Calculations on an atomically thin sheet of lead bromide with DFT (LDA) (remark: doubtful) yield a hole eff. mass (directional harmonic avg.) of 2.697 m_e.
With DFT-PBEsol, we obtain for thallium antimony telluride in P4/mmm a density of states N(E) averaged over approximately E_F ± 0.2 eV of 0.577 states/eV per atom and a ⟨v_F⟩ of 7.572 10⁵ m/s.
With LAK, we obtain for chromium niobate in Cmmm a computed band gap of 0.38 eV. When CrNbO4 (alloy, P42/mnm) is measured, the band gap is 2.39 eV (UV-vis diffuse reflectance).
Calculations on CoPdHf2Si4 in Pm (at 3 GPa) with optB88-vdW yield a density of states N(E) averaged over approximately E_F ± 0.2 eV of 0.532 states/eV per atom.
Calculations on VWO4 in Pmma (-0.5% uniaxial strain along [100]) with DFT-PBE yield a total magnetic moment per atom of 0.22 μ_B/atom.
Calculations on ordered Sr0.5Ca0.5CuO2 in P4/mmm (+0.5% biaxial strain in the (001) plane) with MACE-MPA-0 (machine-learned potential) yield a volume per atom of 12.9 Å^3/atom.
Calculations on ZnAg2SiSe4 in I-4 (-1% uniaxial strain along [100]) with PBE0@PBE yield a computed lowest direct band-gap energy E_dir of 2.433 eV.
Calculations on B4P2AsSb in Cm with DFT-HSE06 yield a computed band gap of 1.20 eV.
With DFT-PBE, we obtain for ordered In0.5Sc0.25Al0.25N in Cm a crystal density of 5.215 g/cm^3, an average nearest-neighbor distance of 2.020 Å, a unit-cell edge length a of 12.55 Å, a length of lattice vector b of 3.436 Å, a c of 6.013 Å and an interaxial angle β in the conventional cell of 118.5 degrees.
Calculations on ordered SrHf0.5Ti0.5O3 in P4mm (+3% biaxial strain in the (001) plane) with DFT-PBEsol yield a volume per atom of 13.5 Å^3/atom.
With optB88-vdW, we obtain for γ-gallium selenide (+1% biaxial strain in the (0001) plane) a computed lowest direct band-gap energy E_dir of 0.286 eV. When unstrained GaSe (R3m) is measured, the band gap is 2.0 eV.
Calculations on delafossite AlAuO2 in R-3m with MACE-MPA-0 (machine-learned potential) yield a Hill shear modulus of 72.17 GPa, an isotropic Young's modulus in the Voigt–Reuss–Hill (VRH) scheme of 189.0 GPa, a C11 of 270.8 GPa, a C12 of 103.5 GPa, a C13 of 85.48 GPa and a C33 of 418.0 GPa.
Calculations on In2Ca2O5 in Pmm2 with DFT-PBEsol yield a crystal density of 4.674 g/cm^3, an average nearest-neighbor distance of 2.075 Å, a unit-cell edge length a of 3.621 Å, a length of lattice vector b of 7.402 Å, a c of 5.168 Å and a min. NN distance for In of 2.000 Å.
Calculations on Zr5Hf2N7 in C2/m (-1.2% biaxial strain in the (010) plane) with DFT-PBEsol yield a longest N bond length in the first coordination shell of 2.294 Å and a lattice strain Δd/d_0 of the (010) planes of 0.884 %.
With PBE+U, we obtain for Fe5NaF12 in Cmmm a volume per atom of 12.9 Å^3/atom.
With DFT-PBEsol, we obtain for HgCaF3 in R3c a heat of formation of -2.58 eV atom⁻¹.
Calculations on ScPb2TaO6 in Pmm2 with DFT-HSE06 yield a computed band gap of 3.52 eV.
With DFT-r2SCAN, we obtain for an atomically thin sheet of WAsBr (-0.5% biaxial strain in its plane) (remark: doubtful) a density of states N(E) averaged over approximately E_F ± 0.2 eV of 0.190 states/eV per atom.
With DFT (LDA), we obtain for Si3CGe2 in P3m1 a bulk elastic modulus of 100 GPa.
Calculations on Ca2SrF6 in I4/mmm (-1% biaxial strain in the (001) plane) with DFT (LDA) yield a volume per atom of 13.2 Å^3/atom.
With mBJ, we obtain for zinc silicon nitride in P3m1 (+1.5% shear strain between [11-20] and [1-100]) a computed lowest direct band-gap energy E_dir of 1.170 eV.
With SCAN, we obtain for ordered Sn0.125Si0.875 in P3m1 (+3.6% uniaxial strain along [0001]) a volume per atom of 22.2 Å^3/atom.
Calculations on AlGa5N6 in R3 with DFT (LDA) yield a CBM effective mass of 0.20 m_e.
With DFT-r2SCAN, we obtain for W3Nb3PtAg in Pmmm a volume per atom of 16.7 Å^3/atom.
Calculations on YTaO4 in P-4m2 with DFT-PBEsol (remark: doubtful: it includes the strain energy of another functional's geometry) yield a heat of formation of -3.17 eV atom⁻¹. Experimentally, YTaO4 (M' monoclinic, P2/c) has a formation enthalpy of -2067 kJ/mol (powder, 298 K, oxide melt solution calorimetry with literature oxide enthalpies).
With revTPSS, we obtain for Sb2TiAlO6 in Pmm2 a total magnetic moment per atom of 0.07 μ_B/atom.
Calculations on tin in Pm-3m with r²SCAN+D3(BJ) yield a volume per atom of 28.0 Å^3/atom. In the lab, Sn (I41/amd) shows a volume of 27.05 Å³/atom (diffraction).
With DFT-PBEsol, we obtain for an atomically thin sheet of ordered In0.5Ga0.5Te (remark: doubtful) an E_vac − E_CBM of 3.91 eV.
With Stillinger-Weber (force field), we obtain for Hg2SSe in P3m1 a volume per atom of 26.6 Å^3/atom.
Calculations on AlPtTa6 in Pm-3 with PET-OMat-S (machine-learned potential) yield a lowest optical-branch frequency at the BZ center (negative for an imaginary mode) of 71.13 cm^-1.
Calculations on Fe3Zr2Ge in P63/mmc (no spin) with DFT-PBEsol (remark: doubtful: it includes the strain energy of another functional's geometry) yield a relative energy vs. the run started from ferromagnetic order of 196.9 meV per Fe atom.
With DFT (LDA), we obtain for InAgZr2 in P4mm a heat of formation of -0.12 eV atom⁻¹.